SrFe2O4 (P21/c): theory against experiment

Volume. In the lab it is 14.32 Å³/atom (diffraction). Calculations give 14.03 Å³/atom with r²SCAN and 14.42 Å³/atom with r2SCAN+U.